First-principles data

We ran mBEEF on C50H48N6O2 [P-1, no. 2] and found that its calculated E_g (direct) is 0.981 eV.
When tetradymite-type Bi2Te2Se [R-3m, no. 166] is calculated with optB86b-vdW (remark: doubtful: the gap is so narrow that the bands may be crossed or inverted), the calculated E_g (direct) is 0.118 eV. In the lab, it shows a band gap of 0.3 eV.
When CsBe4As3 [P4/mmm, no. 123] (+3% uniaxial strain along [001]) is calculated with GGA-PBEsol, the calculated E_g (direct) is 0.679 eV.
When C6H10Cl4N4Sn [P-1, no. 2] (at 2 GPa) is calculated with DD-r2SCANH, the calculated E_g (direct) is 3.521 eV.
We ran HSE on ScGaAl2O6 [P-3m1, no. 164] (on the lattice of ScInAl2O6) and found that its calculated E_g (direct) is 4.491 eV.
We ran DD-RSH-CAM on C46H44N6Se2 [P-1, no. 2] and found that its calculated E_g (direct) is 1.857 eV.
We ran HSE on Mg2Ge5ZnO8 [P4mm, no. 99] (at 1 GPa) and found that its calculated E_g (direct) is 1.932 eV and its 50th-percentile optical transition energy is 6.823 eV.
When CaCdO2 [P4/nmm, no. 129] is calculated with SOGGA, the calculated E_g (direct) is 1.596 eV. Measurements on Cd0.5Ca0.5O (alloy, Fm-3m) find an optical gap of 2.83 eV.
We ran SCAN+rVV10 on C5H7N11O6 [P-1, no. 2] (at 3 GPa) and found that its calculated E_g (direct) is 1.731 eV.
When Na3AsS4 [I-43m, no. 217] is calculated with MN12-SX, the calculated E_g (direct) is 2.991 eV and the hole effective mass (harmonic mean over directions) is 1.056 mₑ.
We ran HSE on Ga7AsSb6 [I-4m2, no. 119] and found that its calculated E_g (direct) is 0.679 eV and its hole effective mass (harmonic mean over directions) is 0.084 mₑ.
When 1T-PtS2 [P-3m1] (+2.25% shear strain between [11-20] and [0001]) is calculated with DD-r2SCANH, the calculated E_g (direct) is 1.391 eV.
When Ba2GeO4 [Ama2] is calculated with HLE16, the calculated E_g (direct) is 5.277 eV.
When HgTa2O6 [P42/mnm, no. 136] is calculated with HSE, the calculated E_g (direct) is 3.962 eV.
We ran HSE on Cs2Na3Br5 [C2/m, no. 12] (on the lattice of Rb2Na3Br5) and found that its calculated E_g (direct) is 5.235 eV.
We ran DD-r2SCANH on C10H10O4Te2 [P-1, no. 2] (at 1.5 GPa) and found that its calculated E_g (direct) is 4.586 eV.
When GaAl2S3 [C2/m, no. 12] is calculated with HSE06+D3, the calculated E_g (direct) is 2.986 eV.
We ran r²SCAN on ZnHfO3 [Pnma, no. 62] and found that its calculated E_g (direct) is 3.667 eV.
We ran HSE on Cu4Zn2SiGeSe6Te2 [Pm, no. 6] (+3.6% shear strain between [010] and [100]) and found that its calculated E_g (direct) is 0.882 eV, its energy relative to the unstrained structure is 3.118 meV per atom and its shear stress τ is 1.195 GPa.
When Hf2ZrSiS8 [P-42m, no. 111] is calculated with HSE12s, the calculated E_g (direct) is 1.587 eV and the 50th-percentile optical transition energy is 5.284 eV.
When GeSe2 [Fdd2, no. 43] is calculated with LDA, the calculated E_g (direct) is 1.524 eV. As measured, GeSe2 (P21/c) has a band gap of 2.5 eV (crystalline).
We ran r2SCAN+rVV10 on GePt2S4Se2 [P3m1, no. 156] (remark: doubtful: the gap is so narrow that the bands may be crossed or inverted) and found that its calculated E_g (direct) is 1.116 eV.
We ran HSE on Zr4Pd4In2BiSb [I-4, no. 82] (+1% biaxial strain in the (001) plane) and found that its calculated E_g (direct) is 0.602 eV, its energy relative to the unstrained structure is 2.387 meV per atom and its average in-plane stress (tensile positive) is 1.915 GPa.
When Cu2ZnSiTe3S [Pc, no. 7] (on the lattice of Cu2CdSiTe3S) is calculated with HSE, the calculated E_g (direct) is 1.145 eV.